{"formula": "LaIr2", "sg": "Fd-3m, no. 227", "xc": "hybrid DFT (HSE06)", "heat of formation [eV/atom]": -0.81}
{"formula": "SrHI3O9", "sg": "P21/c", "xc": "revPBE+D3", "computed minimum direct band gap [eV]": 3.15}
{"formula": "γ-copper(I) iodide", "sg": "F-43m, no. 216", "expt.": "a = 6.05 Å", "xc": "DFT (r2SCAN)", "lattice parameter along the a axis [Å]": 6.023}
{"formula": "AgTaO3", "sg": "R3c", "xc": "r²SCAN0", "computed electronic band gap [eV]": 4.57}
{"formula": "BaNd2Ti3O10", "sg": "P21/m, no. 11", "xc": "DFT (PBE)", "remark": "4f levels left out", "computed minimum direct band gap [eV]": 2.33}
{"formula": "rock-salt rubidium bromide", "sg": "Fm-3m, no. 225", "expt.": "volume 40.65 Å³/atom (diffraction)", "xc": "PET-MAD (a learned potential that was trained on r²SCAN), at its own relaxed structure and not DFT's", "volume [Å³/atom]": 41.7}
{"formula": "spinel ZnFe2O4", "sg": "Fd-3m", "expt.": "smallest direct gap 2.3 eV (spinel, optical)", "xc": "DFT (r2SCAN)", "computed minimum direct band gap [eV]": 1.32}
{"formula": "cubic gallium nitride", "expt.": "a = 4.511 Å (cubic (c-GaN), 300 K)", "xc": "vdW-DF3-opt2", "lattice parameter along the a axis [Å]": 4.526}
{"formula": "zinc-blende gallium arsenide", "expt.": "static permittivity 13 (zincblende)", "xc": "revPBE+D3", "static relative permittivity": 15.0}
{"formula": "AlB2-type scandium diboride", "xc": "DFT (r2SCAN)", "cohesive energy E_coh [eV/atom]": 6.37}
{"formula": "monoclinic gallium(III) selenide", "expt.": "volume 24.56 Å³/atom (diffraction)", "xc": "hybrid DFT (HSE06)", "volume [Å³/atom]": 25.5}
{"formula": "Ti4Ni2O", "sg": "Fd-3m", "expt.": "volume 12.98 Å³/atom (diffraction)", "xc": "DFT (PBEsol)", "volume [Å³/atom]": 12.5}